[PBE force theorem, Monte Carlo] CsCoFeO4 (space group P6_3, No. 173), transition: Curie: T_C (magnetic force theorem) = 1903 K
[PBE force theorem, Monte Carlo] Co2NiPt (space group P4_2/mmc, No. 131), transition: Curie: T_C (magnetic force theorem) = 1078 K
[PBE force theorem, Monte Carlo] Fe6NiRh (space group I4/mmm, No. 139), transition: Curie: T_C (magnetic force theorem) = 1391 K
[PBE force theorem, Monte Carlo] MnCu4In (space group P6_3mc, No. 186), transition: Curie: T_C (magnetic force theorem) = 111 K [lab value: Curie temperature = 540 K]
[PBE force theorem, Monte Carlo] Li4Mn2AgAs3 (space group Imm2, No. 44), transition: Curie: T_C (magnetic force theorem) = 220 K
[PBE force theorem, Monte Carlo] YFe2Rh3Sb3 (space group Imm2, No. 44), transition: Curie: T_C (magnetic force theorem) = 598 K